Formula  Symmetry  Case  measured  Method  Remark  Cell volume per atom [Å³ per atom]
Hg₂Mg₂SeTe₃  P3m1  -  -  DFT-r2SCAN  -  33.2
C₃H₁₂GaN  R3m  at a pressure of 8 GPa  C3H12GaN (R3m) at ambient pressure: volume 9.78 Å³/atom (150 K, diffraction)  rVV10  -  6.9
sphalerite (zinc sulfide)  -  -  volume 19.09 Å³/atom (diffraction)  Stillinger-Weber (force field)  -  19.7
CIN  R3m  -  -  rVV10  -  24.8
InBAl₂N₄  P3m1  -  -  DFT-PBEsol  -  10.5
Pb₂HgS₃  Immm  -  -  MACE-MPA-0 (machine-learned potential)  -  25.2
CdAl₄SbAs₃Se  Pm  (100) in-plane biaxial strain of +2.25%  -  DFT-HSE06  -  25.9
CsLiO₈BrCl  R3m  -  -  DFT-HSE06  -  16.6
CeNi  Cmcm  under uniaxial strain of +0.5% in the [010] direction  -  PET-OMat-S (machine-learned potential)  -  20.2
MgTiCdGa  Pmmm  -  -  DFT-r2SCAN  -  17.7
titanite-type CaSi₂O₅  C2/c  -  volume 10.00 Å³/atom (diffraction)  SevenNet-l3i5 (machine-learned potential)  -  10.4
Ti₄AlGeC₂  P6̄m2  -  -  DFT-PBEsol  -  13.3
Ag₂ZnSiSSe₃  Cc  -  -  DFT-r2SCAN  -  23.2
AgZrP₂  P4/nmm  -  -  MACE-MPA-0 (machine-learned potential)  -  16.7
TiV2MoO6  R3  -  -  MACE-MPA-0 (machine-learned potential)  doubtful: it relaxed to a cell whose proportions differ from the given one's by over 8%  11.3
famatinite-type In₃GaAs₄  -  under uniaxial strain of +3% in the [001] direction  -  PET-OMat-S (machine-learned potential)  -  28.4